delafossite ScCuO2 (R-3m, No. 166), +4.5% biaxial strain in the (11-20) plane, other dimensions held
functional: HSE06
calculated smallest direct gap: 3.787 eV
energy relative to the unstrained cell: 56.03 meV/atom
mean in-plane stress, positive in tension: 14.39 GPa
experimental value: unstrained ScCuO2 (3-layer polytype, R-3m): optical gap = 3.88 eV (powder, UV-vis absorption spectra)

FeIn5 (I4/mcm)
functional: PBEsol
remark: without LO-TO splitting
top optical phonon: 203 cm⁻¹

O1 Pb1 Te1 Zn1 (P63mc, No. 186)
functional: MACE-MPA-0 (machine-learned potential)
energy of formation: -0.87 eV per atom

YGaSnSi (P4/mmm), +3% biaxial strain in the (110) plane
functional: PBEsol
density of states within about 0.2 eV of the Fermi level: 0.427 states/eV per atom
energy relative to the unstrained cell: 15.64 meV/atom
mean in-plane stress, positive in tension: 4.025 GPa